Simulation summary

According to r2SCAN+rVV10, K2In2BiSb (space group C2/m) has a T$_{vis}$ (daylight, 10 nm thick film) of 30 %, a −Re(ε)/Im(ε) at a wavelength of 1550 nm of 0.00, a reflectance at 1550 nm of 36 % and a difference in %R between polarizations (λ = 1550 nm) of 6 points.

At the r2SCAN, with independent particles level, Y6C2O2N (space group C2/m) shows an optical constant k of the film at 248 nm of 0.98 and a real part of the film's complex refractive index at 248 nm of 2.27.

At the DFT (r2SCAN) level, HfN$_{4}$W$_{2}$ (space group Pnnm) shows a ρ of 12.65 g cm⁻³, a ΔE vs. competing phases of -112 meV atom⁻¹, an E$_{coh}$ per atom of 7.02 eV atom⁻¹ and a total DOS at the Fermi energy of 0.02 per eV per atom.

Experimentally, TeO2 (P43212) has a formation enthalpy of -322.7 kJ/mol, or -1.115 eV/atom (298.15 K). According to HSE06+D3, TeO2 (space group Fdd2) has a heat of formation of -0.96 eV atom⁻¹.

At the DFT (r2SCAN) level, the (01$\bar{1}$8) surface plane of Ca$_{3}$O$_{4}$Y (space group R$\bar{3}$m) shows a surface energy γ of 0.72 J/m².

According to HSE06 with spin-orbit coupling, Rb2CuTaTe4 (space group Fddd) has a HSE06 band gap including spin–orbit coupling of 1.99 eV and a signed inversion gap at the HSE06 level (positive if normal, negative if inverted) of 2.10 eV.

At the Boltzmann equation in r2SCAN level, AlLuO$_{6}$Te (space group P312) (temperature: 300) shows a r2SCAN direction-averaged lattice thermal conductivity κ$_{L}$ at 300 K of 13.1 W/mK, a minimum over directions of the lattice thermal conductivity κ$_{l}$ at 300 K from r2SCAN Boltzmann transport of 11.48 W/mK, a ratio of maximum to minimum directional lattice thermal conductivity at 300 K from the Boltzmann transport equation with the r2SCAN functional of 1.21, a mean relative spectral width of the phonon modes at 300 K from Boltzmann transport theory at the r²SCAN level of 0.81 % and an off-diagonal share of the lattice thermal conductivity at 300 K from r2SCAN Boltzmann transport of 1.10 %.

At the Meep, on r2SCAN level, YRu2Ge2 (space group I4/mmm) shows a dense-line contrast of the mask of 97.8 % and a mask-induced best-focus difference between two pitches of 5.8 nm.

When SiO2 (P42/mnm) is measured, the optical gap is 8.75 eV (single crystal, 290 K, optical absorption threshold). According to GW (G0W0 from r2SCAN), stishovite (SiO2) (space group P42/mnm) has a theoretical electronic band gap of 9.14 eV.

According to r2SCAN+rVV10, CdCu$_{2}$O$_{4}$ (space group P2/c) has an incompressibility of 85 GPa.

According to hybrid DFT (HSE06), BiZn(OH)Te2·3H2O (space group Cm) has a theoretical min. direct gap of 1.95 eV.

At the DFT (r2SCAN) level, the (103) surface plane of Ba$_{4}$NiP$_{2}$ (space group I$\bar{4}$2d) (non-spin-polarized) (remark: perhaps lowered by a distortion) shows a surface energy γ of 0.51 J/m².

According to r2SCAN+D4, a (0001) slab of Hf4AsN4Br2 (space group #160) has a surface energy γ of 0.10 J/m².

At the DFT (r2SCAN) level, the (113) surface plane of Ga$_{2}$NbTaZn$_{4}$ (space group P4/mmm) shows a vacuum work function of 4.38 eV.

According to DFT (r2SCAN), AgS$_{2}$Sc (space group R$\bar{3}$m) has a total magnetic moment per atom of 0.00 μ_B/atom.

At the DFT (r2SCAN) level, H$_{3}$NiSr (space group P6$_{3}$/mmc) shows a heat of formation of -0.45 eV atom⁻¹.